DFT results

With PET-MAD-S 1.6 (machine-learned potential), we obtain for CdHg3Te4 in R3m (at 1.5 GPa) a lowest optical phonon at the zone centre (negative if imaginary) of 13.71 cm⁻¹.
Calculations on CoRh3S8 in R-3m with r2SCAN+rVV10 yield a lowest optical phonon at the zone centre (negative if imaginary) of -132.2 cm⁻¹.
With r²SCAN, we obtain for SrHfO3 (strontium hafnate) in Imma (at the lattice parameters of SrPtO3) a lowest optical phonon at the zone centre (negative if imaginary) of 107.4 cm⁻¹.
With PBEsol, we obtain for ScBi2SbS6 in P1 (+2.4% uniaxial strain along [001]) a lowest optical phonon at the zone centre (negative if imaginary) of 37.92 cm⁻¹, a mean electronic relative permittivity of 11.15 and a long-wavelength refractive index (mean over directions) of 3.339.
With PBEsol, we obtain for KAgH3 in I4/mmm a lowest optical phonon at the zone centre (negative if imaginary) of 81.85 cm⁻¹.
Calculations on ordered In0.75Ga0.25Sb in P-4m2 with PET-OMat-S (machine-learned potential) yield a lowest optical phonon at the zone centre (negative if imaginary) of 31.43 cm⁻¹, a mean lattice thermal conductivity at 300 K of 8.161 W/(m K), a lattice thermal conductivity across the c axis at 300 K of 8.455 W/(m K), a lattice thermal conductivity along the c axis at 300 K of 7.571 W/(m K) and a mean lattice thermal conductivity at 300 K with a single isotope of each element of 8.208 W/(m K).
With r²SCAN, we obtain for AlInWO6 in P312 (-2% biaxial strain in the (10-10) plane) a lowest optical phonon at the zone centre (negative if imaginary) of 106.5 cm⁻¹, a mean electronic relative permittivity of 5.207 and a long-wavelength refractive index (mean over directions) of 2.282.
Calculations on NbPd5Zn in P4/mmm with PBEsol yield a lowest optical phonon at the zone centre (negative if imaginary) of 112.2 cm⁻¹, a resistivity from phonons at 300 K (in the basal plane) of 6.136 μΩ cm, a resistivity from phonons at 300 K (along c) of 12.60 μΩ cm, an electron-phonon coupling constant λ of 0.087 and an electrons' mean free path at 300 K of 34.21 nm.
With PBEsol, we obtain for La6LuScO2 in Fm-3m a lowest optical phonon at the zone centre (negative if imaginary) of 48.46 cm⁻¹.
With SevenNet-0 (machine-learned potential), we obtain for Ca2AuCuP2 in P-6m2 (-0.5% equibiaxial strain in (10-10)) a lowest optical phonon at the zone centre (negative if imaginary) of 33.48 cm⁻¹.
Calculations on Ba2PSbO6 in Fm-3m with GAM yield a lowest optical phonon at the zone centre (negative if imaginary) of -215.0 cm⁻¹, a mean electronic relative permittivity of 5.651, a long-wavelength refractive index (mean over directions) of 2.377 and a birefringence (extraordinary less ordinary index) of 0.000.
With PBEsol, we obtain for AlHI in Immm (at the lattice parameters of InHI) (remark: doubtful) a lowest optical phonon at the zone centre (negative if imaginary) of -36.06 cm⁻¹.
Calculations on KYO2 in P6_3/mmc with r²SCAN yield a lowest optical phonon at the zone centre (negative if imaginary) of 53.78 cm⁻¹, a mean lattice thermal conductivity at 300 K of 9.329 W/(m K), a lattice thermal conductivity across the c axis at 300 K of 11.53 W/(m K), a lattice thermal conductivity along the c axis at 300 K of 4.933 W/(m K) and a mean lattice thermal conductivity at 300 K with a single isotope of each element of 9.406 W/(m K).
With HSE12s+SOC, we obtain for PtSi2 in Fm-3m a lowest optical phonon at the zone centre (negative if imaginary) of 264.9 cm⁻¹.
Calculations on Be2CdZnSe4 in P3m1 with PBEsol yield a lowest optical phonon at the zone centre (negative if imaginary) of 33.00 cm⁻¹.
Calculations on In3NAs2 in P3m1 (+1% equibiaxial strain in (10-10)) with PET-MAD-S 1.6 (machine-learned potential) yield a lowest optical phonon at the zone centre (negative if imaginary) of 37.45 cm⁻¹.
With r²SCAN, we obtain for ZrAl2 (zirconium dialuminide) in P6/mmm a lowest optical phonon at the zone centre (negative if imaginary) of 153.7 cm⁻¹.
Calculations on ordered K2Te0.5Se0.5 in P4/mmm (at the lattice parameters of Rb4TeSe) with PBEsol+D3(BJ)-ATM yield a lowest optical phonon at the zone centre (negative if imaginary) of 62.00 cm⁻¹.
Calculations on CoNiSn4 in R-3m with PET-OMat-S (machine-learned potential) yield a lowest optical phonon at the zone centre (negative if imaginary) of 70.97 cm⁻¹.
With LDA, we obtain for VMo in P4/nmm a lowest optical phonon at the zone centre (negative if imaginary) of 155.1 cm⁻¹.
With r²SCAN, we obtain for FeNi2Te4 in C2/m a lowest optical phonon at the zone centre (negative if imaginary) of 59.26 cm⁻¹.
With HSE06, we obtain for TiMoAl in P6_3/mmc a lowest optical phonon at the zone centre (negative if imaginary) of -37.33 cm⁻¹.
Calculations on ZnS (zinc sulfide) in P6_3mc (P = 10 GPa) with r²SCAN yield a lowest optical phonon at the zone centre (negative if imaginary) of 19.21 cm⁻¹, a mean electronic relative permittivity of 5.481, a long-wavelength refractive index (mean over directions) of 2.341 and a birefringence (extraordinary less ordinary index) of 0.004. As measured, ZnS (F-43m) at ambient pressure has a refractive index of 2.37 (at 589 nm). As measured, ZnS (phase not stated) at ambient pressure has an electronic permittivity of 5.2 (optical dielectric constant). As measured, ZnS (wurtzite, P63mc) at ambient pressure has a size of the birefringence of 0.004 (single crystal, at 1400 nm).
With HSE06, we obtain for AuIn2 in Fm-3m (-0.5% equibiaxial strain in (110)) a lowest optical phonon at the zone centre (negative if imaginary) of 113.0 cm⁻¹.
Calculations on HfZrPtSe6 in P3m1 (under +3.38% shear between [11-20] and [1-100]) with r2SCAN+D3(BJ) yield a lowest optical phonon at the zone centre (negative if imaginary) of 19.03 cm⁻¹.
With SevenNet-0 (machine-learned potential), we obtain for Sr2InO4 in I4/mmm a lowest optical phonon at the zone centre (negative if imaginary) of 37.67 cm⁻¹.
Calculations on Cd2Zn2S3Te in R3m (-3% equibiaxial strain in (0001)) with Stillinger-Weber (force field) yield a lowest optical phonon at the zone centre (negative if imaginary) of 46.82 cm⁻¹.
Calculations on Cd3ZnTe4 in P-43m with r²SCAN yield a lowest optical phonon at the zone centre (negative if imaginary) of 36.27 cm⁻¹, a mean lattice thermal conductivity at 300 K of 5.190 W/(m K) and a mean lattice thermal conductivity at 300 K with a single isotope of each element of 5.274 W/(m K).
Calculations on Al2O3 (alumina) in C2/m with r²SCAN yield a lowest optical phonon at the zone centre (negative if imaginary) of -105.4 cm⁻¹, a mean electronic relative permittivity of 3.040 and a long-wavelength refractive index (mean over directions) of 1.744. Experimentally, Al2O3 (phase not stated) has an electronic permittivity of 3.1 (square of refractive index). Experimentally, Al2O3 (rhombohedral, R-3c) has a refractive index of 1.75 (293 K).
With r²SCAN, we obtain for Zr4CdGa in I422 (uniaxial strain ∥ [110]: +1%) a lowest optical phonon at the zone centre (negative if imaginary) of 92.54 cm⁻¹.
With rVV10, we obtain for Ga2Sb2Te5Se in Cm (at the lattice parameters of Ga2Al2Te5Se) a lowest optical phonon at the zone centre (negative if imaginary) of 21.47 cm⁻¹.
Calculations on Mg6In2N in Fm-3m with PBEsol yield a lowest optical phonon at the zone centre (negative if imaginary) of 85.54 cm⁻¹, an electron-phonon coupling constant λ of 0.401 and an electrons' mean free path at 300 K of 9.695 nm.